First-principles data

DFT (r2SCAN) gives hafnium zinc silicide (HfZnSi) (Pnma) a density of 9.50 g/cm³, an energy above competing phases of 67 meV/atom, a cohesive energy of 4.67 eV/atom and a states at Fermi level of 0.15 per eV per atom.

DFT (r2SCAN) predicts that RbHfAsS (P21/c) has a net magnetic moment of 0.0 μB per atom.

r2SCAN+rVV10 gives intermetallic Pt6CuPb (Fm-3m) a volume of 16 Å³ per atom.

hybrid DFT (HSE06) gives sulvanite-type copper tantalum selenide (P-43m) a calculated band gap of 2.4 eV. Experimentally, Cu3TaSe4 (P-43m) has a band gap of 2.36 eV (powder, optical measurement).

DFT (r2SCAN) predicts that zirconium carbide (Zr32C31) (Pm-3m) has a volume of 13 Å³ per atom.

DFT (r2SCAN) predicts that Ag3Mg2O6As (Cm) has a volume of 14 Å³ per atom.

RPBE predicts that the (0001) surface of intermetallic Pt2AgCd (R-3m) has an adsorption energy of O by RPBE of 1.89 eV, an adsorption energy of OH by RPBE of 0.82 eV and an adsorption energy of O less that of OH by RPBE of 1.07 eV.

r2SCAN+U gives NiLa2O3F2 (Cccm) a largest atomic moment of 1.67 μB, a magnetisation of 0.00 T and a lead of parallel spins over the best other order of -81 meV per magnetic atom.